Calculated properties

Within hybrid DFT (HSE06), Y2PtTe(11-20) surface (space group No. 166) (thickness t = 6.1 Å) is found to have a theoretical smallest direct gap of 0.178 eV.

Na2PtSe2(100) surface (space group No. 36) (thickness t = 7.4 Å) was studied in HISS, where its theoretical smallest direct gap equals 1.845 eV.

The (10-10) surface of AuRhO2 (space group P63/mmc) (13.3 Å film) was studied in HISS+SOC, where its theoretical smallest direct gap equals 1.738 eV.

Experiment gives Pb2SnSe3 (alloy, Fm-3m) a band gap of 0.1 eV (film, doped, 2 K, infrared Landau-level magneto-spectroscopy). Pb2SnSe3(100) surface (space group No. 65) (thickness t = 9.1 Å) was studied in HISS, where its theoretical smallest direct gap equals 0.915 eV.